DFT results

1. ScInN2 (space group Cm), carbon substituting for nitrogen (C(N)) (site 2 of 6), site fraction 1/18: B3LYP (remark: doubtful) calculated largest energy gap near the Fermi level 1.866 eV
2. Ti3ZrO8 (space group Pm), neutral interstitial zirconium (Zr(i)), 24 atoms per supercell: DFT-PBE (remark: doubtful: the moment doesn't fit the electron count, so bands are partly filled on this k-mesh) calculated largest energy gap near the Fermi level 3.021 eV, calculated E_gap (HOMO-LUMO) 0.000 eV
3. Zn3CdO4 (space group Cm), neutral vacant oxygen site (Va(O)) (site 8 of 8), 32 atoms per supercell: HSE06+D4 calculated largest energy gap near the Fermi level 1.463 eV, calculated E_gap (HOMO-LUMO) 1.463 eV [experimental value: Zn3CdO4 (alloy, P63mc): band gap = 2.46 eV (film, near-band-edge luminescence)]
4. cubic ZrO2 (space group Fm-3m), neutral H interstitial, 24-atom cell: HSE06@PBE calculated largest energy gap near the Fermi level 2.938 eV, calculated E_gap (HOMO-LUMO) 2.938 eV, net magnetic moment of the simulation cell (spin only) 1 μ_B, maximum local spin moment 0.214 μ_B [experimental value: undoped ZrO2 (cubic fluorite, Fm-3m): band gap = 5.8 eV (indirect)]